In4AlP2Sb3 (space group Imm2) by PET-MAD-S 1.6 (machine-learned potential) -> formation energy -0.27 eV/atom
Ni2In3 (space group P-3m1, #164), [11-20] axis strained uniaxially by -1.5% by WC -> density of states within about 0.2 eV of the Fermi level 0.336 states/eV per atom
InB3N4 (space group Amm2) by PET-OMat-S (machine-learned potential) -> bulk modulus 169 GPa
AgSnAs (space group C2, #5), lattice parameters set to AuSnAs values by hybrid DFT (HSE06) -> theoretical band gap 0.00 eV
CH3N3O2Se (space group P-1, #2), +1.6% (010) biaxial strain, out-of-plane dimension fixed by HISS -> theoretical band gap 5.83 eV
VAg4 (space group C2/m, #12) by PET-OMat-S (machine-learned potential) -> formation energy 0.24 eV/atom
ordered SnS0.4Te0.6 (space group R-3m, #166) by PET-OMAD-S (machine-learned potential) -> shear modulus (Hill average) 21.36 GPa, Young's modulus (Hill average) 56.05 GPa, elastic constant C11 80.05 GPa, elastic constant C12 28.79 GPa, elastic constant C13 43.46 GPa, elastic constant C33 56.95 GPa
Ga6NP5 (space group P3m1), -1% biaxial strain in the (0001) plane by hybrid DFT (HSE06) -> theoretical band gap 0.39 eV
Sr2Se3 (space group P-1, #2) by DFT (PBEsol) -> elastic Debye temperature 203.2 K
Ti17O47 (space group P2/m, #10) by DFT (PBEsol) -> mean distance from the Ti site to its first shell of neighbours 1.938 Å
LaAu2CdGa2 (space group P-3m1, #164), [0001] axis strained uniaxially by +1.5% by DFT (PBEsol) (remark: doubtful) -> energy relative to the unstrained cell 0.935 meV/atom
HfSHCl (space group R3m, #160) by optB86b-vdW (remark: doubtful) -> mean electron effective mass 0.84 m_e
Al2CoSn (space group P63/mmc, #194), lattice parameters set to Mg2CoSn values by DFT (r2SCAN) -> theoretical band gap 0.00 eV
V2TaC2 (space group C2/c, #15) by DFT (PBEsol) -> bulk modulus 242 GPa
TaTi3V6W2 (space group R-3m, #166), ordered, space group R-3m, 12% unlike pairs by DFT (r2SCAN) -> volume 15.4 Å³/atom
nitrogen (space group Cmcm, #63), pressure: 3 GPa by GW (G0W0@HSE06) -> theoretical band gap 12.81 eV; vs experiment: N2 (Pa-3): optical gap 8.5 eV (film, 6 K, VUV absorption)